Task: estimate the PBE result for 2H-SiC in P63mc (at 15 GPa) (remark: without LO-TO splitting).
Answer: top optical phonon 877 cm⁻¹
When SiC (3C (zinc blende), F-43m) at ambient pressure is measured, the highest zone-centre phonon is 797.5 cm⁻¹ (292 K, FTIR reflectance).

Q: What does MACE-MPA-0 (machine-learned potential) give for TiGeO4 in Cmmm (at the lattice parameters of SnGeO4) (remark: without LO-TO splitting)?
A: The top optical phonon is 688 cm⁻¹.